First-principles data

B2 ZrCo (Pm-3m); revPBE+D3; Zr spin moment: 0.06 μ_B; Co spin moment: 0.97 μ_B
half-Heusler TiNiSn (F-43m); GGA-PBE; volume per atom: 17.6 Å^3/atom; vs measured: volume = 17.44 Å³/atom (diffraction)
ilmenite-type CoTiO3; r²SCAN (remark: in its own antiferromagnetic order); total magnetic moment per atom: 0.00 μ_B/atom
intermetallic Ce3Pd3Bi4 (I-43d, cubic); vdW-DF3-opt2; E_form: -0.79 eV per atom
yttrium aluminum oxide (YAlO3) (Pnma, orthorhombic); GGA-PBE; E_form: -3.30 eV per atom; vs measured: formation enthalpy = -1813.4 kJ/mol (perovskite, 298 K)
matlockite-type BaClF (P4/nmm); r²SCAN; shear modulus of a randomly oriented polycrystal: 20.8 GPa; tensile modulus (isotropic): 54.3 GPa; aggregate Poisson's ratio: 0.306; single-crystal elastic constant C11: 77.0 GPa; single-crystal elastic constant C12: 26.0 GPa; single-crystal elastic constant C13: 37.1 GPa; vs measured: C11 = 71.9 GPa (sound velocities), C12 = 28.2 GPa (sound velocities), C13 = 31.9 GPa (sound velocities)
yttrium gold germanide (YAuGe) (P6_3mc, hexagonal); vdW-DF-cx; volume per atom: 20.4 Å^3/atom; vs measured: volume = 20.52 Å³/atom (diffraction)
BaB6 (Pm-3m); revPBE+D3; cell length a: 4.232 angstrom; vs measured: a = 4.28 Å (CaB6 type, X-ray diffraction)
sphene (CaTiSiO5) (C2/c, monoclinic); vdW-DF2, Reuss's bound, as under hydrostatic pressure; incompressibility: 117 GPa; vs measured: bulk modulus = 131.4 GPa (titanite A2/a, isothermal, high-pressure A2/a phase, fit to data above 3.6 GPa, K' fixed at 4, high-pressure X-ray diffraction)
SrHfO3 (Pnma), on the r2SCAN structure; r²SCANh; theoretical electronic band gap: 5.66 eV; vs measured: SrHfO3 (Pnma): band gap = 6.1 eV (film, spectroscopic ellipsometry)
alpha-ZrW2O8; optB86b-vdW; E_form: -2.57 eV per atom
intermetallic NdIr2 (Fd-3m, cubic); rVV10; cell length a: 7.771 angstrom; vs measured: a = 7.605 Å (C15 Cu2Mg type)
platinum telluride (PtTe) (R-3m, rhombohedral); MS2; sound velocity, longitudinal: 2.93 km/s; vT: 1.55 km/s; Debye characteristic temperature: 178 K
cerium rhodium arsenide (CeRhAs) (Pnma, orthorhombic); PBE+D3; shear modulus of a randomly oriented polycrystal: 43.0 GPa; tensile modulus (isotropic): 115 GPa; aggregate Poisson's ratio: 0.334; single-crystal elastic constant C11: 103 GPa; single-crystal elastic constant C12: 75.9 GPa; single-crystal elastic constant C13: 100 GPa
Bi3O4Cl (C2/c); r²SCANh; theoretical minimum direct energy gap: 3.75 eV
KGaSnSe4 (I222); r²SCAN; cohesive energy E_coh: 3.27 eV per atom